Simulation summary

Calculations on Zr2Co (I4/mcm) with MS-B86bl yield an average volume per atom of 18 Å³/atom. Experimentally, Zr2Co (I4/mcm) has a volume of 18.62 Å³/atom (diffraction). Calculations on ZnGaAlSO3 (P1) with SevenNet-0 (machine-learned potential) yield an average volume per atom of 15 Å³/atom. Calculations on VCr3B2 (Fmm2) (+0.8% uniaxial strain along [001]) with DFT (PBEsol) yield an average volume per atom of 9 Å³/atom. With HSE06 hybrid DFT, we obtain for ordered Ga0.75Al0.25As0.25P0.75 (Pmm2) an average volume per atom of 21 Å³/atom. Calculations on Mo5WH6 (P-62m) with MACE-MPA-0 (machine-learned potential) yield an average volume per atom of 9 Å³/atom. Calculations on TiTa2W3 (Amm2) with DFT (PBEsol) yield an average volume per atom of 16 Å³/atom. Calculations on ordered Ba0.5Sr0.5Te (P4/mmm) (+2% uniaxial strain along [001]) with WC yield an average volume per atom of 40 Å³/atom. Calculations on ordered CaCuP0.5As0.5 (P-6m2) (-1.6% uniaxial strain along [1-100]) with DFT (PBEsol) yield an average volume per atom of 18 Å³/atom. With GAM, we obtain for LiO (C2/m) (-2.4% uniaxial strain along [010]) an average volume per atom of 9 Å³/atom. In the lab, unstrained LiO (P63/mmc) shows a volume of 8.37 Å³/atom (diffraction). With N12, we obtain for Ba2PbV6O18 (C222) an average volume per atom of 15 Å³/atom. With WC, we obtain for TaRhNiCu (I-4m2) an average volume per atom of 13 Å³/atom. With MS1, we obtain for ordered Cd0.75Zn0.25S (R3m) an average volume per atom of 24 Å³/atom. With CHGNet 0.3.0 (machine-learned potential), we obtain for Bi2VSbO8 (I-4) (at 5 GPa) an average volume per atom of 13 Å³/atom. Calculations on ordered In0.5Al0.5Sb (R3m) (+0.75% biaxial strain in the (0001) plane) with DFT (PBEsol) yield an average volume per atom of 32 Å³/atom. With DFT-LDA, we obtain for CuAl7 (Fm-3m) an average volume per atom of 15 Å³/atom. Calculations on 15R-SiC (+1.6% uniaxial strain along [11-20]) with SevenNet-l3i5 (machine-learned potential) yield an average volume per atom of 11 Å³/atom. In the lab, unstrained SiC (P3m1) shows a volume of 10.34 Å³/atom (diffraction). Calculations on TiMo3 (P4/mmm) with r2SCAN meta-GGA yield an average volume per atom of 16 Å³/atom. Calculations on TiMoSi2 (C2/m) with optB86b-vdW yield an average volume per atom of 14 Å³/atom. With PET-OMAD-S (machine-learned potential), we obtain for half-Heusler YPtSb (-2.25% uniaxial strain along [111]) an average volume per atom of 23 Å³/atom. Experiment gives unstrained YPtSb (F-43m) a volume of 23.05 Å³/atom (diffraction). With r2SCAN meta-GGA, we obtain for CuAgZnGeS4 (I-4) an average volume per atom of 20 Å³/atom. With MS-B86bl, we obtain for HfZrMoIr (P4mm) an average volume per atom of 18 Å³/atom. Calculations on cubic AlAs (+2% biaxial strain in the (111) plane) with GFN1-xTB (tight binding) yield an average volume per atom of 22 Å³/atom. Experiment gives unstrained AlAs (F-43m) a volume of 22.67 Å³/atom (diffraction). Calculations on ordered Rb0.5K0.5O (C2/c) with r2SCAN meta-GGA yield an average volume per atom of 20 Å³/atom. Calculations on rock-salt ZrC (Fm-3m) with rSCAN yield an average volume per atom of 13 Å³/atom. As measured, it has a volume of 12.98 Å³/atom (298 K, diffraction).